Task: estimate the HSEsol result for SbAsNb2O8 [P1].
Answer: calculated bandgap energy 2.79 eV

Task: estimate the r2SCAN meta-GGA result for cubic Cu2AuAl [No. 225] (at 7.5 GPa).
Answer: lowest q = 0 optical phonon frequency ν_opt (minus sign if imaginary) 171.7 cm^-1

Task: estimate the DFT (PBEsol) result for CaCu5-type LaCo5 [No. 191] (+2% biaxial strain in the (0001) plane).
Answer: unit-cell edge length a 5.042 Å, length of lattice vector c 3.845 Å, theoretical density 8.505 g/cm³, nearest-neighbor distance averaged over all atoms 2.495 Å, min. La–1NN distance 2.911 Å and d_max from La to its first coordination shell 3.170 Å
Measurements on unstrained LaCo5 (CaCu5 type, P6/mmm) find a density of 7.983 g/cm³ (X-ray density). Measurements on unstrained LaCo5 (P6/mmm) find a = 5.109, c = 3.97 Å (diffraction).

Q: What does DFT (PBEsol) give for tetragonal MgZn4O5 [No. 119]?
A: The formation energy is -1.73 eV/atom.

Task: estimate the DFT (PBEsol) result for orthorhombic TiCoNi2Al2 [No. 38] (at 12 GPa).
Answer: calculated bandgap energy 0.00 eV

Task: estimate the DFT (PBE) result for cubic Hf4C3N [No. 221].
Answer: DOS near E_F (about ±0.2 eV) 0.179 states/eV per atom

Q: What does DFT (PBE) give for trigonal Na3BrI2 [No. 164] (+2% biaxial strain in the (0001) plane)?
A: The lowest q = 0 optical phonon frequency ν_opt (minus sign if imaginary) is 41.70 cm^-1 and the relative permittivity ε_r (electronic contribution, averaged over directions) is 3.162.

Task: estimate the PBE+rVV10L result for trigonal In4Se3S [No. 156].
Answer: hole effective mass m_h* harmonically averaged over directions 0.146 m_e

Q: What does HSE06 hybrid DFT give for a sheet of MnCdCl4?
A: The CBM depth below vacuum is 3.19 eV.

Q: What does DFT (PBEsol) give for chalcopyrite beryllium silicon nitride (-1.2% uniaxial strain along [001])?
A: The strain energy E_s is 1.174 meV per atom and the uniaxial stress (tension positive) is -3.545 GPa.

Task: estimate the DFT (PBEsol) result for NaNbO3 [Pm].
Answer: formation energy -2.55 eV/atom
In experiments on NaNbO3 (rhombic, Pbcm), the formation enthalpy is -1325 kJ/mol (298 K).

Q: What does HSE06@PBE give for tetragonal GaN5O14 [No. 82] (at 4.5 GPa)?
A: The calculated bandgap energy is 4.19 eV.

Task: estimate the PET-MAD-S 1.6 (machine-learned potential) result for orthorhombic cadmium cobaltite (CdCo2O4) [No. 59].
Answer: volume 10.6 A^3/atom

Task: estimate the rSCAN result for cubic Li3MoI6 [No. 225] (at 15 GPa).
Answer: DOS near E_F (about ±0.2 eV) 0.535 states/eV per atom

Task: estimate the DFT (PBEsol) result for rhombohedral Hf2ZrV2Se10 [No. 160] (remark: doubtful: the average over energy may be far from the value at the Fermi level itself, and can even change the other way).
Answer: DOS near E_F (about ±0.4 eV) 0.460 states/eV per atom

Task: estimate the DFT (PBE) result for GeSi5N8 [I-4].
Answer: unit-cell edge length a 6.539 Å, length of lattice vector c 6.587 Å, theoretical density 3.834 g/cm³ and nearest-neighbor distance averaged over all atoms 1.759 Å